Within DFT-r2SCAN, AgInSeTe (space group I212121) is found to have a V/N of 31.0 Å³/atom. Within mBEEF, CaLaCoGa (space group F-43m) (remark: not the ground state) is found to have a V/N of 24.7 Å³/atom. HfPtS₂Se₂ (space group P3̄m1) was studied in optB88-vdW, where its V/N equals 22.8 Å³/atom. Within DFT-r2SCAN, LiGaTe₂ (lithium gallium telluride) (space group P4̄m2) is found to have a V/N of 29.7 Å³/atom. Within DFT-HSE06, Cu6Ag2Ge (space group Imm2) is found to have a V/N of 13.8 Å³/atom. In2Ga2S3Se (space group P3m1) (at 3 GPa) was studied in HSE06+D3(BJ), where its V/N equals 22.2 Å³/atom. Within DFT-PBEsol, LuZrTi₂P₂ (space group I4mm) ((001) biaxial strain, ε = +0.75%) is found to have a V/N of 16.7 Å³/atom. rock-salt strontium oxide (space group Fm3̄m) was studied in TM, where its V/N equals 17.3 Å³/atom. Experiment gives SrO (Fm-3m) a volume of 17.19 Å³/atom (298 K, diffraction). beta-cobalt pyroarsenate (at 10 GPa) was studied in HISS, where its V/N equals 11.0 Å³/atom. When Co2As2O7 (P-1) at ambient pressure is measured, the volume is 11.81 Å³/atom (295 K, diffraction). LaCoNiB₂ (space group I4̄m2) was studied in DFT-HSE06, where its V/N equals 13.0 Å³/atom. K2PtS2 (space group Cmc21) (at 2 GPa) was studied in DFT-PBEsol, where its V/N equals 23.2 Å³/atom. Experimentally, K2PtS2 (Immm) at ambient pressure has a volume of 23.82 Å³/atom (diffraction). In3GaP3Sb (space group Cm) was studied in MACE-MPA-0 (machine-learned potential), where its V/N equals 27.2 Å³/atom. Within r²SCANh+SOC, InGaAlSb₃ (space group Cm) is found to have a V/N of 30.8 Å³/atom. Within DFT-PBEsol, Hg₂GeSiBi₄ (space group I4̄) is found to have a V/N of 33.9 Å³/atom. InGa2N3 (space group Imm2) (-1% biaxial strain in the (100) plane) was studied in PET-MAD-S 1.6 (machine-learned potential), where its V/N equals 12.5 Å³/atom. cubic perovskite CsYbCl₃ (ε_[110] = +1.6%, uniaxial) was studied in DFT-PBEsol (remark: doubtful), where its V/N equals 29.8 Å³/atom.